Computed values

Compound & Space group & System & Method & Remark & top zone-centre optical mode [cm^-1] & measured \\
\hline
PbOSe & P2₁3 & - & PBEsol & without LO-TO splitting & 408 & - \\
ordered InP₀.₆As₀.₄ & R3m & - & PET-OMAD-S (machine-learned potential) & without LO-TO splitting & 323 & - \\
RbBr₂I & P4/mmm & - & PET-MAD-S 1.6 (machine-learned potential) & without LO-TO splitting & 235 & - \\
TiWRu2 & P4/mmm & - & PET-OMat-S (machine-learned potential) & without LO-TO splitting & 269 & - \\
CaF2-type nickel disilicide & - & +1.2% [001] uniaxial strain & MACE-MPA-0 (machine-learned potential) & without LO-TO splitting & 272 & - \\
Ti₄Ru₅Ni & P4/mmm & - & MACE-MPA-0 (machine-learned potential) & without LO-TO splitting & 334 & - \\
SnGeSi4 & P3m1 & - & PET-MAD-S 1.6 (machine-learned potential) & without LO-TO splitting & 483 & - \\
SnPbTe₂ & P4/nmm & - & PET-OMAD-S (machine-learned potential) & without LO-TO splitting & 102 & Pb0.5Sn0.5Te (alloy, cubic rocksalt, Fm-3m): highest zone-centre phonon = 29.04 cm⁻¹ (5 K, inelastic neutron scattering) \\
KLaSn₂O₆ & P4/mmm & - & PBEsol & without LO-TO splitting & 732 & - \\
Pb3HfTi2O9 & Cm & - & MACE-MPA-0+D3(BJ) (machine-learned potential) & without LO-TO splitting & 799 & - \\
Ba₂TiRuO₆ & P4/mmm & - & PBEsol & without LO-TO splitting & 653 & - \\
Pt₄Ni₂Ge₂Si & Amm2 & - & PET-OMat-S (machine-learned potential) & without LO-TO splitting & 378 & - \\